DFT results

PET-MAD-S 1.6 (machine-learned potential) gives Hf₃TiCN₃ (space group Immm) a formation energy of -1.8 eV/atom.

SevenNet-l3i5 (machine-learned potential) gives VCrPt₄ (space group Pmmm) (+1.5% uniaxial strain parallel to [010]) (remark: without LO-TO splitting) a highest zone-center phonon frequency of 226 cm-1.

r2SCANh gives FrCsPtH2 (space group Cmcm) a calculated band gap of 2.2 eV.

PET-OMat-S+D3(BJ) (machine-learned potential) predicts that Be2HgZnSe4 (space group P3m1) (remark: without LO-TO splitting) has a highest zone-center phonon frequency of 552 cm-1.

DFT (PBEsol) gives TaW₃Ru₂ (space group Cmmm) a lowest optical phonon at the zone centre (negative if imaginary) of -26.08 cm⁻¹.

PET-OMAD-S (machine-learned potential) predicts that CoPd₂Al₃ (space group P-3m1) has a transverse speed of sound in a polycrystal of 2.373 km/s and an elastic Debye temperature of 337.7 K.

r2SCAN meta-GGA gives SrCaNBr (space group P-3m1) (at the lattice parameters of SrCaNI) (remark: without LO-TO splitting) a highest zone-center phonon frequency of 433 cm-1.

r2SCAN meta-GGA gives Sr₂CrNbO₆ (space group C2/m) (+2% uniaxial strain parallel to [010]) (remark: not the ground state; without LO-TO splitting) a highest zone-center phonon frequency of 820 cm-1.

r2SCAN+SOC predicts that MgPt₂ (space group P-62m) has a calculated band gap of 0.0 eV.

r2SCAN+rVV10 predicts that Ba2RuTaO6 (space group Fm-3m) has a formation energy of -2.8 eV/atom.

HSE06+D3(BJ) predicts that HfSn₂S₅Se (space group P3m1) has a calculated smallest direct gap of 2.292 eV and a hole mass (harmonic mean over directions) of 0.319 m_e.

SevenNet-0 (machine-learned potential) gives Sr₂CaMg₃ (space group P4/mmm) an elastic constant C44 of 13.61 GPa, a Poisson's ratio (Hill average) of 0.306, a longitudinal speed of sound in a polycrystal of 3.759 km/s, a transverse speed of sound in a polycrystal of 1.986 km/s and an elastic Debye temperature of 202.1 K.

revTPSS predicts that Pd₃Ge (space group Pm-3m) (at the lattice parameters of Pd₃Sn) has a density of states within about 0.2 eV of the Fermi level of 0.346 states/eV per atom and a mean Fermi velocity of 2.134 10⁵ m/s.

DD-r2SCANH gives hexagonal ZnSe a calculated band gap of 2.9 eV. In the lab, it shows a band gap of 2.8 eV (wurtzite).

HSE06 hybrid DFT gives ScHf4Ti (space group Amm2) (-1.2% biaxial strain in the (100) plane) a calculated band gap of 0.0 eV.

optB88-vdW gives Sr₂Bi₂O₇ (space group Imma) a volume of 16 Å³/atom.

DFT (PBEsol) gives Zr₃Pt₄P₄ (space group I-42m) (remark: without LO-TO splitting) a highest zone-center phonon frequency of 326 cm-1.

SevenNet-0 (machine-learned potential) gives IrO₂ (space group P4₂/mnm) (+2% uniaxial strain parallel to [110]) a volume of 11 Å³/atom. In experiments on unstrained IrO2 (P42/mnm), the volume is 10.68 Å³/atom (diffraction).

revTPSS predicts that ZrTaAlC (space group P-3m1) has a volume of 16 Å³/atom.

r2SCAN meta-GGA predicts that Cs2CdSe2 (space group Ibam) has a highest zone-centre vibration of the computed cell of 186.0 cm⁻¹.

r2SCAN meta-GGA gives L12 Ag₃In (+0.5% uniaxial strain parallel to [111]) (remark: doubtful: the k-mesh, or the interpolation on it, may be too coarse; without LO-TO splitting) a highest zone-center phonon frequency of 147 cm-1.

HSEsol predicts that RuSi₂Al₆ (space group P-62m) has a density of states within about 0.2 eV of the Fermi level of 0.232 states/eV per atom.

r2SCAN meta-GGA gives Cs₃GaF₆ (space group P-1) an elastic Debye temperature of 134.9 K.

PET-MAD-S 1.6 (machine-learned potential) gives Fr₂CsBiH₂F₄ (space group I4/mmm) a lowest optical phonon at the zone centre (negative if imaginary) of -75.87 cm⁻¹.